- CuIr₇ (Fm3̄m), -2% equibiaxial strain in (001): GFN1-xTB (tight binding) average volume per atom 15 Å³ per atom
- MgPb₃S₂SeTe (I4mm), +1.6% strain along the [110] axis, no transverse cell relaxation: CHGNet 0.3.0 (machine-learned potential) E_strained − E_unstrained 0.828 meV/atom, applied uniaxial stress (σ > 0 for tension) 0.570 GPa
- CTe2 (P42/mnm): r2SCAN+D3(BJ) (remark: doubtful) harmonic average of the effective mass of holes over crystal directions 0.786 m₀
- Au₂Cd₃Y₃ (P6̄2m): PET-OMat-S (machine-learned potential) formation energy per atom -0.6 eV atom⁻¹
- Bi₂O₆ScTi (R3): optPBE-vdW average volume per atom 13 Å³ per atom
- Co₂FeNb (P4/mmm): PBEsol (remark: not the ground state; without LO-TO splitting) highest phonon wavenumber at q = 0 (without LO–TO splitting) 275 1/cm
- CoITe (P2₁/m): HSE06 theoretical band gap E_g 1.0 eV
- Zr4Co4AlSn (C2/m): r²SCAN average volume per atom 16 Å³ per atom
- C6Cl4O2 (P21/c): HSE06+D3 minimum distance from O to its nearest neighbors 1.212 Å, longest O bond length in the first coordination shell 1.212 Å
- Ag₆SbTa (P4/mmm): PBEsol bulk modulus B 117 GPa
- Al₅Fe₃ (Cmmm): PBEsol+DMFT largest screened d-shell local moment in the paramagnetic phase 0.494 μ_B, maximum instantaneous local moment of a d shell 1.735 μ_B, mass enhancement factor 1.673
- Cd₅S₃Se₃Zn (P3m1), -1.5% equibiaxial strain in (101̄0): PBEsol harmonic average of the effective mass of holes over crystal directions 0.233 m₀, E_strained − E_unstrained 3.140 meV/atom, direction-averaged in-plane stress σ_ip (positive for tension) -1.187 GPa
- C₆H₂F₄O₂ (P2₁/c), +1% equibiaxial strain in (010): HSE06+D3(BJ) CBM effective mass 0.61 m₀
- GeMgO₃ ilmenite, -1% uniaxial deformation along [0001]: mTASK theoretical band gap E_g 6.4 eV; vs lab value: unstrained GeMgO3 (Pbca): optical gap 5.68 eV (polycrystal, 295 K, diffuse reflectance)
- Cu₄HfZn (F4̄3m), -1.5% strain along the [110] axis, no transverse cell relaxation: r²SCAN mean nearest-neighbor separation 2.529 Å, minimum distance from Hf to its nearest neighbors 2.810 Å, longest Hf bond length in the first coordination shell 2.959 Å
- As₄In₈N₃Sb (P3m1): HSE06 (remark: doubtful: it includes the strain energy of another functional's geometry) formation energy per atom 0.1 eV atom⁻¹
- C₂CuN₃ (Pnma), pressurized to 12 GPa: r²SCAN theoretical band gap E_g 2.0 eV
- Cd₄In₃Mg (R3̄m): PBEsol lowest optical-branch frequency at the BZ center (negative for an imaginary mode) 25.53 1/cm
- Ba₂NiO₄ (Fd3̄m): PBEsol+U largest local magnetic moment (spin contribution) 2.026 μ_B
- GeSn₄Te₅ (I4/mmm): MS0 average volume per atom 30 Å³ per atom
- PtTa (Pmma): HSE06 (remark: without LO-TO splitting) highest phonon wavenumber at q = 0 (without LO–TO splitting) 177 1/cm
- In₂MnO₆Sn (R3), -1.5% equibiaxial strain in (101̄0): PBEsol electronic density of states near the Fermi level (within about 0.2 eV) 0.204 states/eV per atom, spin polarisation of the electronic states near the Fermi level 92.35 %, largest local magnetic moment (spin contribution) 4.339 μ_B, E_strained − E_unstrained 3.789 meV/atom, direction-averaged in-plane stress σ_ip (positive for tension) -3.148 GPa
- Au₃Cu₂ (R3̄m): LDA electronic density of states near the Fermi level (within about 0.2 eV) 0.306 states/eV per atom
- Au₂Pt₃Ti (Cmmm): LDA (remark: doubtful: it includes the strain energy of another functional's geometry) formation energy per atom -0.5 eV atom⁻¹